First-principles data

Sr2ZrSnO6 (space group I4/m)
functional: SevenNet-0 (machine-learned potential)
remark: without LO-TO splitting
highest Γ-point phonon frequency: 746 1/cm

anatase (TiO₂), -1% isotropic strain within the (001) plane
functional: Buckingham (force field)
remark: without LO-TO splitting
highest Γ-point phonon frequency: 865 1/cm
expt.: unstrained TiO2 (anatase, I41/amd): highest zone-centre phonon 639 cm⁻¹ (powder, Raman)

La2SSe2 (space group P-6m2)
functional: GGA-PBE
remark: without LO-TO splitting
highest Γ-point phonon frequency: 303 1/cm

BN (space group #42), under uniaxial strain of -3% in the [010] direction
functional: GFN1-xTB (tight binding)
remark: without LO-TO splitting
highest Γ-point phonon frequency: 1255 1/cm
expt.: unstrained BN (hexagonal, AA' stacking, P63/mmc): highest zone-centre phonon 1367 cm⁻¹ (infrared spectroscopy)

CaMg2Bi2 (space group P-3m1), -1.5% uniaxial strain along [11-20]
functional: SevenNet-0 (machine-learned potential)
remark: without LO-TO splitting
highest Γ-point phonon frequency: 187 1/cm

rock-salt NaF (space group Fm-3m)
functional: PET-OMat-S (machine-learned potential)
remark: without LO-TO splitting
highest Γ-point phonon frequency: 226 1/cm
expt.: highest zone-centre phonon 250.5 cm⁻¹

orthorhombic SiS2 (space group Ibam)
functional: r2SCAN+D4
remark: without LO-TO splitting
highest Γ-point phonon frequency: 626 1/cm
expt.: highest zone-centre phonon 630 cm⁻¹ (bulk chain structure of edge-sharing tetrahedra, Raman)

V₂RuNiSi₂ (space group #160)
functional: PET-OMat-S (machine-learned potential)
remark: without LO-TO splitting
highest Γ-point phonon frequency: 300 1/cm

MoSe2, sheet, -0.5% biaxial strain in its plane
functional: CHGNet 0.3.0 (machine-learned potential)
remark: without LO-TO splitting
highest Γ-point phonon frequency: 297 1/cm

LiScAuSn (space group #216)
functional: PET-OMat-S (machine-learned potential)
remark: without LO-TO splitting
highest Γ-point phonon frequency: 328 1/cm

InBi (space group Fm-3m)
functional: GGA-PBE
remark: without LO-TO splitting
highest Γ-point phonon frequency: 84 1/cm

NaZnSn (space group #194)
functional: SevenNet-0 (machine-learned potential)
remark: doubtful: it relaxed to a cell whose proportions differ from the given one's by over 8%; without LO-TO splitting
highest Γ-point phonon frequency: 190 1/cm

NiAg (space group #166), under uniaxial strain of +1% in the [0001] direction
functional: EAM (force field)
remark: without LO-TO splitting
highest Γ-point phonon frequency: 218 1/cm

tetradymite-type Sb₂SeTe₂, under uniaxial strain of +2.4% in the [0001] direction
functional: PET-MAD-S 1.6+D3(BJ) (machine-learned potential)
remark: without LO-TO splitting
highest Γ-point phonon frequency: 188 1/cm
expt.: unstrained Sb2SeTe2 (rhombohedral tetradymite-type, R-3m): highest zone-centre phonon 168 cm⁻¹ (300 K, polarised micro-Raman)

ordered HfGe₀.₅Sn₀.₅ (space group #156)
functional: PET-OMat-S (machine-learned potential)
remark: without LO-TO splitting
highest Γ-point phonon frequency: 179 1/cm

MoCrO₅S (space group #6), -1% isotropic strain within the (001) plane
functional: PBE+D3(BJ)
remark: without LO-TO splitting
highest Γ-point phonon frequency: 1008 1/cm

ordered GaSe₀.₅S₀.₅ (space group #186), +1.5% equibiaxial strain in (0001), other strain components zero
functional: PBE+D3(BJ)
remark: without LO-TO splitting
highest Γ-point phonon frequency: 325 1/cm
expt.: unstrained GaSe0.5S0.5 (alloy, layered hexagonal, P63/mmc): highest zone-centre phonon 340 cm⁻¹ (Raman spectroscopy)

Mg2ZrTiO6 (space group I4mm)
functional: MACE-MPA-0 (machine-learned potential)
remark: without LO-TO splitting
highest Γ-point phonon frequency: 850 1/cm

SrMnIn2 (space group P4/nmm)
functional: PET-OMat-S (machine-learned potential)
remark: doubtful: it relaxed to a cell whose proportions differ from the given one's by over 8%; without LO-TO splitting
highest Γ-point phonon frequency: 178 1/cm

ordered GaSb₀.₈As₀.₂ (space group #160)
functional: PET-OMat-S (machine-learned potential)
remark: without LO-TO splitting
highest Γ-point phonon frequency: 238 1/cm

hexagonal close-packed La
functional: GGA-PBEsol
remark: without LO-TO splitting
highest Γ-point phonon frequency: 84 1/cm

NaAgTe (space group #129)
functional: LDA
remark: without LO-TO splitting
highest Γ-point phonon frequency: 159 1/cm

rutile SnO2 (space group P42/mnm), at 8 GPa
functional: MACE-MPA-0+D3(BJ) (machine-learned potential)
remark: without LO-TO splitting
highest Γ-point phonon frequency: 778 1/cm
expt.: SnO2 (rutile, P42/mnm) at ambient pressure: highest zone-centre phonon 782 cm⁻¹ (single crystal, B2g)

Pb₆C₅Ge (space group #146)
functional: PET-MAD-S 1.6 (machine-learned potential)
remark: without LO-TO splitting
highest Γ-point phonon frequency: 479 1/cm

beta-Si₃N₄, initialized in the P63 phase
functional: GGA-PBEsol
remark: without LO-TO splitting
highest Γ-point phonon frequency: 1043 1/cm
expt.: highest zone-centre phonon 1047 cm⁻¹ (Raman)

Ba2TiSnO6 (space group Fm-3m), +1.2% biaxial strain in the (001) plane
functional: PET-OMat-S (machine-learned potential)
remark: without LO-TO splitting
highest Γ-point phonon frequency: 695 1/cm

InGa2AsSb2 (space group I-4m2)
functional: r²SCAN
remark: without LO-TO splitting
highest Γ-point phonon frequency: 239 1/cm

CO₂ (space group #180)
functional: r²SCAN
remark: without LO-TO splitting
highest Γ-point phonon frequency: 1261 1/cm
expt.: CO2 (alpha-CO2 (cubic), Pa-3): highest zone-centre phonon 2344 cm⁻¹ (film, 65 K, infrared transmission spectroscopy)

IrPt (space group #166), +3% isotropic strain within the (101̄0) plane
functional: r²SCAN
remark: without LO-TO splitting
highest Γ-point phonon frequency: 170 1/cm

NaInBr₄ (space group #166)
functional: PET-MAD-S 1.6 (machine-learned potential)
remark: without LO-TO splitting
highest Γ-point phonon frequency: 247 1/cm

ordered MgHf₀.₅Zr₀.₅O₃ (space group #123)
functional: GGA-PBE
remark: without LO-TO splitting
highest Γ-point phonon frequency: 835 1/cm

KYS₂ (space group #166), -1.5% isotropic strain within the (0001) plane
functional: GGA-PBE
remark: without LO-TO splitting
highest Γ-point phonon frequency: 272 1/cm